Calculated properties

According to MACE-MPA-0 (machine-learned potential), Au5Pd2Zn in I4/mmm has an elastic stiffness constant C44 of 44.93 GPa, a ν (Hill average) of 0.396, a longitudinal sound velocity v_l (polycrystalline) of 3.342 km/s, an isotropic aggregate V_S of 1.388 km/s and a Debye characteristic temperature from elastic data of 182.2 K.
At the SevenNet-0+D3(BJ) (machine-learned potential) level, VAsO5 in P4/nmm shows an elastic stiffness constant C44 of 9.81 GPa and a ν (Hill average) of 0.261.
At the PET-OMat-S (machine-learned potential) level, TlCaSbCl6 in P312 shows an elastic stiffness constant C44 of 5.33 GPa, a ν (Hill average) of 0.335, a longitudinal sound velocity v_l (polycrystalline) of 2.574 km/s, an isotropic aggregate V_S of 1.282 km/s and a Debye characteristic temperature from elastic data of 132.1 K.
According to MACE-MPA-0 (machine-learned potential), La3AuN3 in P4/mmm has an elastic stiffness constant C44 of 47.18 GPa, a ν (Hill average) of 0.279, a longitudinal sound velocity v_l (polycrystalline) of 4.396 km/s, an isotropic aggregate V_S of 2.435 km/s and a Debye characteristic temperature from elastic data of 305.0 K.
According to GFN1-xTB (tight binding), Pb5STe4 in R-3m has an elastic stiffness constant C44 of 115.8 GPa, a ν (Hill average) of 0.288, a longitudinal sound velocity v_l (polycrystalline) of 4.253 km/s, an isotropic aggregate V_S of 2.319 km/s and a Debye characteristic temperature from elastic data of 252.0 K.
At the optB88-vdW level, RbKZnTe in F-43m shows an elastic stiffness constant C44 of 9.58 GPa, a ν (Hill average) of 0.269, a longitudinal sound velocity v_l (polycrystalline) of 2.723 km/s, an isotropic aggregate V_S of 1.530 km/s and a Debye characteristic temperature from elastic data of 152.5 K.
At the PET-OMat-S (machine-learned potential) level, Pb4Mg2Se5Te in P-3m1 shows an elastic stiffness constant C44 of 33.35 GPa, a ν (Hill average) of 0.279, a longitudinal sound velocity v_l (polycrystalline) of 3.371 km/s, an isotropic aggregate V_S of 1.866 km/s and a Debye characteristic temperature from elastic data of 204.1 K.
According to r²SCAN, LiNbIrGa in F-43m has an elastic stiffness constant C44 of 129.1 GPa, a ν (Hill average) of 0.292, a longitudinal sound velocity v_l (polycrystalline) of 5.386 km/s, an isotropic aggregate V_S of 2.917 km/s and a Debye characteristic temperature from elastic data of 398.5 K.
Experiment gives BaGe5 (clathrate-related, Pmna) a Debye temperature of 233 K (calorimetric, heat capacity). At the MACE-MPA-0 (machine-learned potential) level, BaGe5 in P6/mmm shows an elastic stiffness constant C44 of 28.07 GPa, a ν (Hill average) of 0.309, a longitudinal sound velocity v_l (polycrystalline) of 3.549 km/s, an isotropic aggregate V_S of 1.864 km/s and a Debye characteristic temperature from elastic data of 217.3 K.
When unstrained FeS (P4/nmm) is measured, the Debye temperature is 253.7 K (single crystal, calorimetric, T^3 term of heat capacity). According to r²SCAN, FeS in P-6m2 (on the lattice of TiS) (remark: doubtful) has an elastic stiffness constant C44 of 29.87 GPa, a ν (Hill average) of 0.303, a longitudinal sound velocity v_l (polycrystalline) of 5.585 km/s, an isotropic aggregate V_S of 2.968 km/s and a Debye characteristic temperature from elastic data of 401.5 K.
According to MACE-MPA-0 (machine-learned potential), Ta2MoPt in P4/mmm has an elastic stiffness constant C44 of 63.87 GPa, a ν (Hill average) of 0.365, a longitudinal sound velocity v_l (polycrystalline) of 4.550 km/s, an isotropic aggregate V_S of 2.099 km/s and a Debye characteristic temperature from elastic data of 275.0 K.
At the MACE-MPA-0 (machine-learned potential) level, InAl5As3Bi3 in P3m1 (on the lattice of InAl5As3Sb3) shows an elastic stiffness constant C44 of 17.03 GPa, a ν (Hill average) of 0.377, a longitudinal sound velocity v_l (polycrystalline) of 4.065 km/s, an isotropic aggregate V_S of 1.809 km/s and a Debye characteristic temperature from elastic data of 201.3 K.